L12 Ni₃Pt (space group Pm3̄m), (001) biaxial strain, ε = +0.75%; PBE; volume 12.3 Å³ per atom
orthorhombic Cu₃Al (space group Pmmn), (001) biaxial strain, ε = -1%; PBEsol; density of states within about 0.2 eV of the Fermi level 0.315 states/eV per atom; energy relative to the unstrained cell 2.041 meV/atom; mean in-plane stress, positive in tension -2.626 GPa
aluminum arsenide, uniaxial strain ∥ [001]: -2.4%; GFN1-xTB (tight binding); energy relative to the unstrained cell 1.712 meV/atom; uniaxial stress, positive in tension -1.001 GPa
trigonal Pb₄SiC₃ (space group P3m1); r2SCAN (remark: doubtful: it includes the strain energy of another functional's geometry); formation energy 1.20 eV per atom
tetragonal Ca₂TiNbO₆ (space group P4/mmm), cell parameters taken from Sr₂TiNbO₆; PBEsol; density of states within about 0.2 eV of the Fermi level 0.205 states/eV per atom
hexagonal Hg₃AsSe₄I (space group P6₃mc); HSE06@PBE; calculated smallest direct gap 2.102 eV
monoclinic Mg₃FeCr₈O₁₆ (space group Cm); PBE+U; lattice constant a 10.35 Å; lattice constant b 6.027 Å; lattice constant c 10.36 Å; β of the conventional cell 108.8 °
W6AlSiC4 (space group P-6m2); r²SCAN+rVV10 (remark: doubtful: it includes the strain energy of another functional's geometry); formation energy 0.17 eV per atom
tetragonal Sc₂Se₂Te (space group I4̄m2); RPBE; lowest optical phonon at the zone centre (negative if imaginary) 43.57 cm⁻¹
WC-type vanadium nitride; r2SCAN (remark: doubtful); density of states within about 0.2 eV of the Fermi level 0.119 states/eV per atom
orthorhombic HfTi₂NbO₈ (space group Imm2); r2SCAN; volume 11.3 Å³ per atom
simple cubic bismuth; LDA; volume 32.7 Å³ per atom [lab value: Bi (R-3m): volume 35.38 Å³/atom (diffraction)]
CoPd3Ni2 (space group Amm2), +3% biaxial strain in the (001) plane, other dimensions held; MACE-MPA-0 (machine-learned potential); energy relative to the unstrained cell 25.23 meV/atom; mean in-plane stress, positive in tension 9.207 GPa
tetragonal LaCr₄Al₈ (space group I4/mmm); PBE; calculated gap between filled and empty bands at the mesh's k-points, which can be wider than the band gap (0 if under 0.1 eV) 0.00 eV
W₂ReS₃Se₃, 2D sheet; PBE; mean distance to the nearest neighbour 2.445 Å; height between the outermost atoms 3.476 Å; lattice constant a 3.302 Å; lattice constant b 16.75 Å; mean distance from the Re site to its 6 nearest neighbours 2.467 Å
tetragonal NiCuAl₂ (space group P4/mmm); LDA; density of states within about 0.2 eV of the Fermi level 0.212 states/eV per atom; mean Fermi velocity 9.572 10⁵ m/s; shear modulus (Hill average) 73.19 GPa; Young's modulus (Hill average) 191.3 GPa; elastic constant C11 216.9 GPa; elastic constant C12 140.8 GPa
NiRu (space group R-3m); PET-OMat-S (machine-learned potential); formation energy 0.14 eV per atom
rock-salt silver fluoride (space group Fm3̄m); r2SCAN (remark: doubtful); density of states within about 0.2 eV of the Fermi level 0.084 states/eV per atom
W3Mo5N8 (space group Cm); r²SCAN+rVV10; volume 10.1 Å³ per atom
La2Hg (space group P63/mmc), on the lattice of La2In; PBEsol; density of states within about 0.2 eV of the Fermi level 1.474 states/eV per atom
monoclinic ZrSi₂N₄ (space group Pm), uniaxial strain ∥ [100]: +1%; PBE0; calculated band gap 3.97 eV
monoclinic ordered ZnS₀.₇₅Te₀.₂₅ (space group Cm), pressurized to 2 GPa; PBE; calculated band gap 0.88 eV
tungsten ditelluride, 2D sheet, uniaxial ΔL/L_0 = -1.6% along the in-plane direction orthogonal to a shortest lattice vector; PBE (remark: without LO-TO splitting); highest zone-center phonon frequency 238 cm⁻¹
rhombohedral KSbO₂ (space group R3̄m); HSE06@PBE; calculated smallest direct gap 2.518 eV
monoclinic ordered NiGe₀.₅Si₀.₅ (space group P2₁), (001) biaxial strain, ε = +2.4%; PBEsol; density of states within about 0.2 eV of the Fermi level 0.377 states/eV per atom; energy relative to the unstrained cell 6.551 meV/atom; mean in-plane stress, positive in tension 3.613 GPa
Sn2GeSeTe2 (space group P-3m1); r2SCAN; volume 28.6 Å³ per atom
Ba3Mn10O17 (space group R-3m); r2SCAN; net magnetic moment 1.40 μB per atom
Mg2Cd2Zn3O7 (space group R3m); SevenNet-0 (machine-learned potential) (remark: without LO-TO splitting); highest zone-center phonon frequency 575 cm⁻¹
orthorhombic ordered Ge₁.₅Si₁.₅N₄ (space group Imm2), (100) biaxial strain, ε = +2.25%; PBEsol; calculated band gap 2.08 eV
PbFCl-type lanthanum oxychloride, (001) biaxial strain, ε = +1.5%; CHGNet 0.3.0+D3(BJ) (machine-learned potential); energy relative to the unstrained cell 1.962 meV/atom; mean in-plane stress, positive in tension 1.084 GPa
cubic RbO₄Cl (space group F4̄3m), (001) biaxial strain, ε = +1.2%; PET-OMAD-S (machine-learned potential); energy relative to the unstrained cell 0.305 meV/atom; mean in-plane stress, positive in tension 0.215 GPa
tausonite (strontium titanate); PBE+D2 (remark: without LO-TO splitting); highest zone-center phonon frequency 531 cm⁻¹ [lab value: highest zone-centre phonon 546 cm⁻¹ (cubic perovskite, earlier experimental reports)]